Q: What does LDA give for CsKNa2Te2 (C2/m)?
A: The calculated largest energy gap near the Fermi level is 1.781 eV and the calculated energy gap between occupied and unoccupied states is 1.781 eV.

Q: What does HISS give for a Ba substitutional on Sr (BaSr) in O$_6$RuSr$_2$Ti (#225) (1 in every 8 substituted) (remark: doubtful)?
A: The electronic DOS in a window of about ±0.4 eV centered on the Fermi energy is 0.001 states/eV per atom.

Q: What does HSE06+D3 give for Bi2Se2Te (C2/m)?
A: The average volume per atom is 31.0 Å³/atom.
As measured, Bi2Se2Te (R-3m) has a volume of 29.43 Å³/atom (diffraction).

Task: estimate the MS0 result for ordered Mg$_{0.2}$Cd$_{0.2}$Zn$_{0.6}$Te (#44) (remark: doubtful: it includes the strain energy of another functional's geometry).
Answer: formation energy per atom -0.54 eV atom⁻¹

Q: What does r2SCAN give for a free-standing 2D crystal of ordered BiOBr$_{0.5}$I$_{0.5}$ (#99) (thickness 1 layer)?
A: The electron band mass is 0.23 m0.

Q: What does TM give for Pb substituting for Al (next to 4 Cu) in CoCu3Al5 (C2) (1 in 20) (remark: doubtful: the run may have ended in a false, metastable or unconverged electronic or spin state)?
A: The electronic DOS in a window of about ±0.4 eV centered on the Fermi energy is 0.548 states/eV per atom, the spin polarization near the Fermi level is -35.51 %, the net spin magnetisation per cell is 5.047 μ_B and the largest single-site spin moment (m$_{max}$) is 1.337 μ_B.

Task: estimate the PBEsol result for a Mn substitutional on Cr (MnCr) in CCrMoSi$_2$Y$_2$ (#8) (1 in every 4 substituted).
Answer: ΔE$_{sub}$ -0.21 eV

Q: What does r2SCAN+SOC give for the (100) surface plane of As$_2$Rh$_2$Y (#129) (8.3-Å-thick slab) (remark: doubtful: it includes the strain energy of another functional's geometry)?
A: The surface energy per unit area is 1.03 J m⁻².

Q: What does WC give for F$_5$NaNbORb$_2$ (#107) (remark: doubtful: the average over energy may be far from the value at the Fermi level itself, and can even change the other way)?
A: The electronic DOS in a window of about ±0.4 eV centered on the Fermi energy is 0.293 states/eV per atom.

Q: What does HSEsol give for a Re substitutional on Ge (ReGe) in alpha-GeSe (1 in every 16 substituted)?
A: The net spin magnetisation per cell is 1 μ_B and the largest single-site spin moment (m$_{max}$) is 1.025 μ_B.

Task: estimate the PBEsol result for the (11-20) surface of Ti2RhNiSb2 (R3m) (6.3 Å film).
Answer: electronic DOS in a window of about ±0.2 eV centered on the Fermi energy 0.687 states/eV per atom

Q: What does r2SCAN+rVV10 give for the (100) surface plane of C$_4$FeSc$_3$ (#71) (5.0-Å-thick slab) (remark: doubtful: it includes the strain energy of another functional's geometry)?
A: The surface energy per unit area is 2.48 J m⁻².

Task: estimate the HSEsol result for the (110) surface of LiCaCoH6 (F-43m) (4.7 Å film).
Answer: VBM depth below vacuum 6.42 eV

Q: What does LDA give for the (110) surface of TaPd (P4/mmm) (3.9 Å film) (remark: doubtful: it includes the strain energy of another functional's geometry)?
A: The surface energy per unit area is 2.64 J m⁻².

Task: estimate the sX-LDA result for the (010) surface plane of BaSn$_5$Te$_6$ (#12) (20.4-Å-thick slab).
Answer: VBM depth below vacuum 5.15 eV

Q: What does PBEsol give for Co$_5$FeMn (#10) (remark: doubtful)?
A: The electronic DOS in a window of about ±0.4 eV centered on the Fermi energy is 1.313 states/eV per atom, the spin polarization near the Fermi level is -32.73 %, the largest single-site spin moment (m$_{max}$) is 1.651 μ_B and the excess enthalpy over a mechanical mixture of R-3m Mn$_2$Co$_5$ and R-3m Fe$_2$Co$_5$ is -11.32 meV atom⁻¹.

Task: estimate the r2SCAN+D3(BJ)-ATM+SOC result for a Ta substitutional on Ti (TaTi) in SnTi$_2$Zn (#139) (1 in every 18 substituted) (remark: doubtful: it includes the strain energy of another functional's geometry).
Answer: ΔE$_{sub}$ 0.67 eV

Q: What does MS0 give for a neutral Al vacancy (VAl) (4-fold site) in ordered MgIn$_{0.5}$Al$_{1.5}$O$_4$ (#12) (periodic cell with 28 atoms)?
A: The calculated largest energy gap near the Fermi level is 1.681 eV and the calculated energy gap between occupied and unoccupied states is 0.174 eV.

Q: What does HSEsol give for the (100) surface plane of InPt$_5$ (#12) (9.2-Å-thick slab)?
A: The calculated E$_g$ is 0.00 eV.

Task: estimate the PET-OMat-S (machine-learned potential) result for an Al substitutional on Nb (AlNb) in NbTe$_8$Zr$_3$ (#166) (1 in every 4 substituted) (remark: doubtful: it includes the strain energy of another functional's geometry).
Answer: ΔE$_{sub}$ 0.76 eV

Q: What does HSEsol give for the (0001) surface plane of Au$_2$CuZn$_4$ (#166) (20.4-Å-thick slab) (remark: doubtful)?
A: The E$_{vac}$ − E$_F$ is 4.23 eV.

Task: estimate the HISS+SOC result for the (010) surface plane of Cd$_2$Cs$_2$OSe$_2$ (#12) (10.8-Å-thick slab).
Answer: conduction band minimum below the vacuum level 2.31 eV

Q: What does PBEsol give for Ga$_2$SrZn (#63)?
A: The electronic DOS in a window of about ±0.2 eV centered on the Fermi energy is 0.365 states/eV per atom.

Task: estimate the HSE06 result for the (10-10) surface plane of Co$_2$Mo (#194) (8.0-Å-thick slab).
Answer: net spin moment 1.27 μ_B/atom